DFT results

compound  space group  system  theory  remark  calculated bandgap [eV]  measured
NbWS4  Cm  +0.8% uniaxial strain along [001]  GFN1-xTB (tight binding)  -  0.00  -
SrPd$_2$Sb$_2$  I4/mmm, #139  under an applied pressure of 8 GPa  TPSS  -  0.00  SrPd2Sb2 (I4/mmm) at ambient pressure: band gap 0 eV (a metal, no gap)
CoNiAl2  P4/mmm  +3% biaxial strain in the (001) plane  r2SCAN+rVV10  -  0.00  -
Co  Fm$\bar{3}$m, #225  +2.4% (001) biaxial strain  DFT (r2SCAN)  -  0.00  unstrained Co (A1, Fm-3m): band gap 0 eV (metallic, no gap)
MoPt2-type VPt$_2$  -  +2.4% (100) biaxial strain  DFT (r2SCAN)  -  0.00  -
PbAl2HfO6  Imm2  -2% biaxial strain in the (010) plane  HSE06@PBE  -  4.50  -
SiGe  P6$_3$mc, #186  -1.5% (0001) biaxial strain  PBE0  -  1.61  Si0.5Ge0.5 (alloy, amorphous): optical gap 1.43 eV (film, hydrogenated a-Si,Ge:H, about 50 at.% Ge, magnetron sputtered, Tauc plot)
MgCdZn$_2$Se$_4$  Pm, #6  +1.6% (001) biaxial strain  HSE06@PBE  -  1.89  -
cubic perovskite LaAlO$_3$  -  uniaxial strain ε = -3% along [111]  hybrid DFT (HSE06)  -  4.83  unstrained LaAlO3 (amorphous): band gap 5.6 eV
BaSnO3  Cmmm  on the lattice of PbSnO3  hybrid DFT (HSE06)  -  2.43  unstrained BaSnO3 (perovskite, Pm-3m): band gap 3.0 eV (approximate)
gray tin (Sn)  -  -  HSEsol  -  0.00  band gap 0.0 eV (α, 0 K)
Mo$_3$P  I$\bar{4}$2m, #121  uniaxial strain ε = -0.8% along [100]  DFT-PBEsol  -  0.00  unstrained Mo3P (I-42m): band gap 0 eV (a metal, no gap)
cubic SrSnO$_3$  -  -  HSEsol  -  2.96  SrSnO3 (Pnma): optical gap 4.1 eV (roughly, an indirect gap, at an unstated temperature)
TaPtSe4  P2/m  -  revPBE  -  0.00  -
SrCdPF  P4/nmm, #129  lattice parameters set to BaCdPF values  WC  -  1.03  -
Cr$_3$FeO$_6$  R3, #146  -1% (0001) biaxial strain  DFT-PBE  doubtful  0.25  -